Formula, Symmetry, Functional, Remark, K/G, Longitudinal speed of sound [km s⁻¹], Transverse wave speed cT [km s⁻¹], Mean sound velocity vm [km s⁻¹], θ_Debye [K], Theoretical minimum κL [W/m·K], lab value
CHKN2, P2_12_12_1, r2SCAN+rVV10, -, 4.87, 4.33, 1.74, 1.97, 244, 0.75, -
Ba2SnBi2 intermetallic, Immm, r2SCAN+rVV10, "metallic, and in good metals electrons carry most of the heat", 1.92, 2.93, 1.63, 1.81, 161, 0.31, -
Ba3NF3, P21/m, DFT-r2SCAN, -, 2.28, 3.85, 2.03, 2.27, 238, 0.55, -
Nb2RhIrGe2 (niobium rhodium iridium germanide), Pm, DFT-r2SCAN, -, 2.45, 5.57, 2.86, 3.20, 366, 0.93, -
ZrTaFe2 intermetallic, P4/mmm, DFT-r2SCAN, "metallic, and in good metals electrons carry most of the heat", 2.71, 4.93, 2.45, 2.75, 330, 0.89, -
brookite TiO2, -, DFT-r2SCAN, -, 2.41, 9.02, 4.66, 5.22, 705, 2.1, "TiO2 (P42/mnm): longitudinal speed of sound 9.26 km/s (Voigt-Reuss-Hill average of measured elastic constants); TiO2 (rutile, P42/mnm): transverse speed of sound 5.04 km/s (isotropic polycrystalline average); TiO2 (tetragonal): Debye temperature 760 K (single crystal)"
Pd7GaAs2 (palladium gallium arsenide), I4/mmm, DFT-r2SCAN, "metallic, and in good metals electrons carry most of the heat", 3.32, 4.71, 2.19, 2.46, 292, 0.80, -
Mg8Au6Al intermetallic, R-3, DFT-r2SCAN, "metallic, and in good metals electrons carry most of the heat", 2.21, 3.97, 2.11, 2.36, 260, 0.63, -
CsAu3Se2 (cesium gold selenide), P-3m1, r2SCAN+rVV10, -, 2.37, 1.89, 0.98, 1.10, 106, 0.23, -
TaNiRhPt intermetallic, I-4m2, DFT-r2SCAN, "metallic, and in good metals electrons carry most of the heat", 2.37, 5.18, 2.69, 3.01, 371, 1.0, -
Y4AgSeS2, P2/m, DFT-r2SCAN, "metallic, and in good metals electrons carry most of the heat", 2.25, 4.87, 2.57, 2.88, 301, 0.69, -
Sr2Ca2Bi2Se (strontium calcium bismuth selenide), I4/mmm, r2SCAN+rVV10, -, 1.58, 3.65, 2.14, 2.37, 215, 0.41, -
Sc4AlC2Sb, P-6m2, DFT-r2SCAN, "metallic, and in good metals electrons carry most of the heat", 1.51, 6.75, 4.00, 4.43, 505, 1.2, -
Sc4SiPTe2, P2/m, DFT-r2SCAN, "metallic, and in good metals electrons carry most of the heat", 1.51, 5.69, 3.37, 3.73, 394, 0.87, -
K3SbO3, P213, DFT-r2SCAN, -, 2.21, 3.37, 1.79, 2.00, 217, 0.51, -
SrAg2AlSe4, I222, r2SCAN+rVV10, "metallic, and in good metals electrons carry most of the heat", 2.72, 3.74, 1.86, 2.09, 215, 0.50, -
Ti2Ta3Nb2 intermetallic, C2/m, DFT-r2SCAN, "metallic, and in good metals electrons carry most of the heat", 3.63, 4.55, 2.04, 2.30, 263, 0.70, -
Ti2CrPd intermetallic, P4/mmm, DFT-r2SCAN, "metallic, and in good metals electrons carry most of the heat", 2.36, 5.71, 2.97, 3.33, 404, 1.1, -
YMgPt4Si2 (yttrium magnesium platinum silicide), Amm2, DFT-r2SCAN, "metallic, and in good metals electrons carry most of the heat", 2.78, 4.45, 2.19, 2.46, 288, 0.76, -
Sc4In2O (scandium indium oxide), I4/mmm, DFT-r2SCAN, "metallic, and in good metals electrons carry most of the heat", 1.92, 5.35, 2.97, 3.31, 360, 0.84, -
Sr3Pt2Ga4 intermetallic, C2/m, DFT-r2SCAN, "metallic, and in good metals electrons carry most of the heat", 2.24, 3.55, 1.88, 2.10, 216, 0.49, -
YAM (Y4Al2O9), -, DFT-r2SCAN, -, 2.04, 7.24, 3.94, 4.40, 549, 1.5, -
NiCu2, C2/m, DFT-r2SCAN, "metallic, and in good metals electrons carry most of the heat", 2.77, 5.38, 2.66, 2.98, 398, 1.2, -
SrMnAsF, P4/nmm, DFT-r2SCAN, -, 1.60, 4.58, 2.68, 2.97, 329, 0.77, -
VW4Mo2 intermetallic, P-1, DFT-r2SCAN, "metallic, and in good metals electrons carry most of the heat", 2.12, 5.60, 3.01, 3.36, 402, 1.0, -
Ta3Mo2Rh intermetallic, Cmmm, DFT-r2SCAN, "metallic, and in good metals electrons carry most of the heat", 2.30, 5.25, 2.75, 3.08, 361, 0.93, -
CaPdF6 (calcium palladium fluoride), R-3, DFT-r2SCAN, -, 1.35, 3.32, 2.03, 2.24, 275, 0.70, -
Ti2NiGa3 intermetallic, Pmm2, DFT-r2SCAN, "metallic, and in good metals electrons carry most of the heat", 1.79, 5.88, 3.33, 3.70, 451, 1.2, -
Ti2NbC3 (titanium niobium carbide), Pnma, DFT-r2SCAN, "metallic, and in good metals electrons carry most of the heat", 1.34, 9.76, 5.97, 6.59, 895, 2.5, -
SrMgGa2Al2, P-3m1, DFT-r2SCAN, "metallic, and in good metals electrons carry most of the heat", 1.77, 4.70, 2.67, 2.96, 317, 0.72, -
orthorhombic Ga2Se3, Imm2, r2SCAN+rVV10, -, 1.60, 3.69, 2.15, 2.39, 244, 0.53, -
YScC, C2/m, r2SCAN+rVV10, "metallic, and in good metals electrons carry most of the heat", 1.86, 5.62, 3.15, 3.50, 383, 0.89, -